How well do first-principles methods describe BaSrTa2O7 (Immm)?

### Volume
| source | value | notes |
|---|---|---|
| r2SCAN | 14.44 Å³/atom | calculated |
| HSE06 | 14.41 Å³/atom | calculated |
| r2SCAN+rVV10 | 14.27 Å³/atom | calculated |
| measured | 14.35 Å³/atom | diffraction |